| crystal | symmetry | case | measured | theory | average volume per atom [Å³/atom] |
|---|---|---|---|---|---|
| tetragonal Ag2GaGeSr | I4mm | - | - | GGA-PBEsol | 21.0 |
| tetragonal BaNa2O4Sn | I-42m | - | - | r2SCAN meta-GGA | 16.0 |
| monoclinic AgF5Fr | C2/m | (010) in-plane biaxial strain of +1% | - | PET-MAD-S 1.6 (machine-learned potential) | 18.7 |
| CrB-type SiZr | - | +1.2% uniaxial deformation along [010] | unstrained SiZr (Cmcm): volume 17.49 Å³/atom (diffraction) | HSE06 hybrid DFT | 17.6 |